DFT results

cubic BAs (F-43m), on the r2SCAN structure / PBE0 / theoretical bandgap 2.50 eV; vs measured: band gap = 1.82 eV (zincblende)
hexagonal close-packed Tl / rev-vdW-DF2 / bulk elastic modulus 31 GPa; vs measured: bulk modulus = 37.53 GPa (isothermal)
Bi<sub>4</sub>Pd<sub>3</sub>Ce<sub>3</sub> (I-43d) / rev-vdW-DF2 / lattice parameter a 9.991 angstrom; vs measured: a = 10.058 Å (cubic Y3Sb4Au3 type, XRD)
211 MAX phase AlTa<sub>2</sub>C / RPBE / lattice parameter a 3.107 angstrom / c lattice constant 14.039 angstrom; vs measured: a = 3.07, c = 13.8 Å (MAX phase)
CaWO4 (I41/a) / revPBE / bulk elastic modulus 63 GPa; vs measured: bulk modulus = 76.5 GPa (scheelite, single crystal, 298 K, adiabatic)
MoZnO<sub>4</sub> (P-1) / r2SCANh / ion-clamped dielectric constant 3.38
InTbO<sub>3</sub> (P6<sub>3</sub>cm) / revPBE+D3 / formation enthalpy -2.55 eV per atom
empressite (AgTe) / r2SCANh / formation enthalpy -0.11 eV per atom
ZnTm<sub>2</sub>BaO<sub>5</sub> (Pnma) / GGA-PBE (remark: of the electrons alone, at long wavelengths) / refractive index n 2.12 / Δn 0.0200
EuB<sub>6</sub> (Pm-3m) / RPBE / bulk elastic modulus 145 GPa; vs measured: bulk modulus = 157 GPa (single crystal, 298 K, X-ray compression)
Cd<sub>4</sub>As<sub>2</sub>Br<sub>3</sub> (Pa-3) / OFR2 / atomic volume 27.8 Å³ per atom; vs measured: volume = 27.95 Å³/atom (150 K, diffraction)
Ga<sub>2</sub>SrS<sub>4</sub> (Fddd), with r2SCAN cell and atomic positions / G0W0@r2SCAN / theoretical bandgap 4.65 eV; vs measured: band gap = 4.4 eV (orthorhombic)